DFT (PBEsol) run on BaPbCdO2Cl2 (Cm) finished: hole mass (harmonic mean over directions) = 1.914 m_e, shear modulus (Hill average) = 16.15 GPa, Young's modulus (Hill average) = 42.44 GPa, Poisson's ratio (Hill average) = 0.314, longitudinal speed of sound in a polycrystal = 3.169 km/s
PET-MAD-S 1.6 (machine-learned potential) run on HfTaWMo (Pmmm, no. 47), at the lattice parameters of TiTaWMo finished: lowest optical phonon at the zone centre (negative if imaginary) = 113.4 cm⁻¹
vdW-DF-cx run on LiYTe2 (P4/mmm, no. 123) (remark: without LO-TO splitting) finished: highest zone-center phonon frequency = 246 cm⁻¹
HISS run on ZrMo4VN6 (R3, no. 146) finished: computed band gap = 0.00 eV
r2SCAN meta-GGA run on VTa (P4/nmm, no. 129) (remark: doubtful) finished: resistivity from phonons at 300 K (in the basal plane) = 34.47 μΩ cm, resistivity from phonons at 300 K (along c) = 45.11 μΩ cm, electron-phonon coupling constant λ = 1.601, electrons' mean free path at 300 K = 1.428 nm [measured: Ta0.5V0.5 (alloy, Im-3m): electron–phonon coupling constant 0.558 (by McMillan's formula, McMillan formula)]
SCAN+rVV10 run on CsRbK2MgAs2 (R3m, no. 160) finished: computed smallest direct gap = 0.743 eV
EAM (force field) run on Ni3PdAg (C2/c, no. 15) finished: volume = 13.4 Å³ per atom
DFT (PBEsol) run on KRb3BrCl3F4 (Amm2) finished: volume = 24.2 Å³ per atom